{"formula": "HfW3Mo2N6", "sg": "P-3m1", "case": "P = 16 GPa", "xc": "LDA", "density of states N(E) averaged over approximately E_F ± 0.4 eV [states/eV per atom]": 0.366}
{"formula": "1T-SnSSe", "case": "(0001) in-plane biaxial strain of -1.5%", "xc": "HSE06@PBE", "computed band-gap energy [eV]": 1.35, "lab value": "SnSSe (alloy, P-3m1): band gap 1.59 eV (nanostructure, diffuse reflectance)"}